First-principles data

At the PBE level, NbMo2 (Fmmm) shows a DOS within ~0.2 eV of E_F of 0.540 states/eV per atom and an average Fermi velocity of 7.947 10⁵ m/s.

At the PBE level, a neutral vacant germanium site in GeSi2N4 (P21/m, No. 11) (periodic cell with 28 atoms) shows a computed largest E_g near the Fermi energy of 2.679 eV and a computed energy gap between occupied and unoccupied states of 0.000 eV.

According to PBEsol, Sc3AlN4(100) surface (I4/mmm, No. 139) (8.8-Å-thick slab) has an ionisation energy of 3.64 eV.

According to PBEsol, Sn3Si8Ge (P31m, No. 157) has a mixing enthalpy with respect to P3m1 SnGe3 and P3m1 SnSi3 of 5.811 meV/atom.

At the r2SCAN+rVV10 level, RuGe(110) surface (Pm-3m, No. 221) (17.0-Å-thick slab) (remark: doubtful: it includes the strain energy of another functional's geometry) shows a γ_surf of 1.64 J/m^2.

According to PBE, In2AlSb3(11-20) surface (P3m1, No. 156) (4.5-Å-thick slab) has a CBM depth below vacuum of 3.46 eV.

According to PBEsol, Al6SbAs5(10-10) surface (P31m, No. 157) (6.1-Å-thick slab) has a γ_surf of 0.74 J/m^2.

According to PBE+D3(BJ), CuPt-ordered GaAlAs2(11-20) surface (8.1-Å-thick slab) (remark: doubtful: it includes the strain energy of another functional's geometry) has a γ_surf of 0.86 J/m^2.

At the PBEsol level, Se substituting for Bi in Li3Bi (P63/mmc) (1 in 6) shows a ΔE_sub of -0.73 eV.

According to vdW-DF2, MnSiSb2(11-20) surface (P3m1, No. 156) (5.9-Å-thick slab) has a CBM depth below vacuum of 4.43 eV.

At the PBE level, Ti3Nb(100) surface (I4/mmm, No. 139) (4.0-Å-thick slab) shows a γ_surf of 1.60 J/m^2.

At the PBE0 level, InGa2PAs2(11-20) surface (P3m1, No. 156) (6.2-Å-thick slab) shows a computed energy gap of 1.71 eV.

At the PBE level, lead on the niobium site in NbWMo (P3m1, No. 156) (substitution level 1/9) shows a DOS within ~0.4 eV of E_F of 0.569 states/eV per atom.

According to PBE0@PBE, tantala(010) surface (Cmmm, No. 65) (19.5-Å-thick slab) has a CBM depth below vacuum of 3.71 eV. Experiment gives Ta2O5 (phase not stated) an electron affinity of 3.3 eV.

According to HSEsol, In6Ga6P9SbAs2 (Pm, No. 6) (remark: doubtful: it includes the strain energy of another functional's geometry) has a mixing enthalpy with respect to Pmm2 In2Ga2P3As and Pmm2 In2Ga2P3Sb of 2.193 meV/atom.

According to PBEsol, KScHfSnO6 (Pm, No. 6) (remark: doubtful: it includes the strain energy of another functional's geometry) has a mixing enthalpy with respect to Pmm2 KScSn2O6 and Pmm2 KScHf2O6 of -4.064 meV/atom.

At the PBEsol level, PtPdGeSi (P21/m, No. 11) shows a DOS within ~0.2 eV of E_F of 0.263 states/eV per atom.

At the PBEsol level, Pb3S2Se(110) surface (I4/mmm, No. 139) (9.0-Å-thick slab) shows an ionisation energy of 4.42 eV.

At the r2SCAN level, As substituting for Te in a sheet of MoTe2 (12.5% As) shows a maximum local spin moment of 0.249 Bohr magnetons.

At the LDA+U level, a neutral vacant cobalt site in rutile-type cobalt fluoride (periodic cell with 24 atoms) shows a net spin magnetization integrated over the cell of 23 Bohr magnetons and a maximum local spin moment of 2.973 Bohr magnetons.

At the PBE level, caesium oxide(11-20) surface (R-3m, No. 166) (6.4-Å-thick slab) shows an ionisation energy of 2.26 eV.

According to PBE, phosphorus on the tin site in Sn3SiC4 (P-43m, No. 215) (substitution level 1/12) has a lattice parameter a of 4.852 Å, a doped-site bond distance d_avg, averaged over the 4 nearest neighbours of 1.868 Å and a relative change in volume per atom of -2.987 %.

At the LDA level, a (11-20) film of AlB2 (about 8 Å thick, with Mg for the outermost Al) shows a DOS within ~0.2 eV of E_F of 0.207 states/eV per atom.

At the r2SCAN level, a neutral vacant scandium site in scandium aluminate (R3c, No. 161) (periodic cell with 40 atoms) shows a net spin magnetization integrated over the cell of 3 Bohr magnetons and a maximum local spin moment of 0.508 Bohr magnetons.

According to HSE06@PBE, a sheet of 3R-MoS2 (R3m) (3 layers) (remark: doubtful) has an ionisation energy of 5.33 eV. Measurements on MoS2 (2H monolayer, P63/mmc) find an ionisation energy of 6.02 eV (monolayer, UPS).

According to optB88-vdW, a neutral W vacancy (site 2 of 3) in TaW3S7Se (P3m1) (36-atom cell) has a DOS within ~0.4 eV of E_F of 0.276 states/eV per atom.

According to PBEsol+D3(BJ), the (0001) surface of 4H-Cu (P63/mmc) (10.4 Å film) (remark: doubtful) has a DOS within ~0.2 eV of E_F of 0.324 states/eV per atom.

According to rVV10, F substituting for O (site 2 of 3) in MoO3-II (P21/m) (1 in 24) (remark: doubtful: the moment doesn't fit the electron count, so bands are partly filled on this k-mesh) has a net spin magnetization integrated over the cell of 0.556 Bohr magnetons and a maximum local spin moment of 0.058 Bohr magnetons.

According to r2SCAN, AgNiIn (I4mm, No. 107) has a DOS within ~0.2 eV of E_F of 0.467 states/eV per atom and an average Fermi velocity of 6.973 10⁵ m/s.

At the r2SCAN level, fcc silver(111) surface (18.7-Å-thick slab) shows an electron work function of 4.40 eV. When it is measured, the work function is 4.6 eV (fcc, (111) face, 300 K, UPS secondary electron cutoff).

At the PBEsol level, SiGe3O8 (C2, No. 5) shows a bulk modulus of 18 GPa.

According to PBEsol, a 2D slab of Si3H (outermost H replaced by Br) has a CBM depth below vacuum of 4.52 eV.